First-principles data

At the r2SCAN level, tetragonal Co$_{3}$Fe$_{2}$Mn$_{7}$Ni$_{6}$ (P4/mmm, #123) shows a computed electronic band gap of 0.0 eV. At the r2SCAN level, cubic Al$_{3}$GaN$_{4}$ (P$\bar{4}$3m, #215) shows a computed electronic band gap of 4.0 eV. Experiment gives Al0.75Ga0.25N (alloy, wurtzite, P63mc) a band gap of 5.25 eV (film, 300 K, deep-UV photoluminescence). At the DD-r²SCANH with spin-orbit coupling level, BeZnGa4SnGeP8 (P-42m) shows a computed electronic band gap of 1.5 eV. At the DD-r²SCANH level, alpha-quartz SiO2 (P3221) shows a computed electronic band gap of 10.5 eV. In the lab, it shows a band gap of 9.0 eV (quartz, approximate). At the r2SCAN level, Al5TiO9 (P-1) (no spin) shows a computed electronic band gap of 0.3 eV. At the r²SCAN+rVV10 level, rhombohedral boron subphosphide (R$\bar{3}$m, #166) shows a computed electronic band gap of 2.6 eV. Measurements on B6P (R-3m) find a band gap of 3.35 eV. According to r2SCAN, hexagonal C$_{2}$GeTa$_{2}$Ti (P6$_{3}$/mmc, #194) has a computed electronic band gap of 0.0 eV. According to r2SCAN, trigonal Be$_{2}$F$_{17}$H$_{4}$Li$_{2}$Lu$_{3}$NNa (P31c, #159) has a computed electronic band gap of 7.1 eV. At the HSE06 level, tetragonal Ba$_{3}$O$_{5}$Ti (I4/mcm, #140) shows a computed electronic band gap of 4.2 eV. According to HSE06, ZnIn2SnN4 (Pmn21) has a computed electronic band gap of 1.0 eV. At the r2SCAN level, monoclinic Hf$_{2}$Te (C2/m, #12) shows a computed electronic band gap of 0.0 eV. At the r2SCAN level, tetragonal RuZr$_{3}$ (P4/mmm, #123) shows a computed electronic band gap of 0.0 eV. At the PBEsol level, Sc2Ti2V3W5B8C4 (Amm2) shows a computed electronic band gap of 0.0 eV. According to HSE06, trigonal La$_{2}$O$_{7}$Y$_{2}$ (P$\bar{3}$m1, #164) has a computed electronic band gap of 4.8 eV. At the HSE06 level, Al5MoO9 (P-3) shows a computed electronic band gap of 3.2 eV. At the HSE06 level, tetragonal Cd$_{9}$O$_{2}$S$_{7}$ (P$\bar{4}$m2, #115) shows a computed electronic band gap of 1.3 eV. At the HSE06 level, WO3 (P31m) shows a computed electronic band gap of 3.7 eV. Measurements on WO3 (monoclinic, P21/c) find a band gap of 2.8 eV. According to r2SCAN, ZnGa2GeP4 (I-4) has a computed electronic band gap of 1.2 eV. At the PBEsol level, orthorhombic Ir$_{2}$Mg$_{2}$Si (Immm, #71) shows a computed electronic band gap of 0.0 eV. According to PBEsol, monoclinic B$_{3}$Mo$_{8}$Zr$_{18}$ (C2/m, #12) has a computed electronic band gap of 0.0 eV. At the HSE06 level, rhombohedral MgO$_{8}$Si$_{2}$V$_{3}$ (R$\bar{3}$m, #166) shows a computed electronic band gap of 3.4 eV. According to r2SCAN, Be5Zn7AsP7 (P-4m2) has a computed electronic band gap of 1.0 eV. According to r2SCAN, hexagonal CuNaS (P6$_{3}$/mmc, #194) has a computed electronic band gap of 0.8 eV. At the r2SCAN level, LaCuBeSi2S7 (P31) shows a computed electronic band gap of 1.9 eV.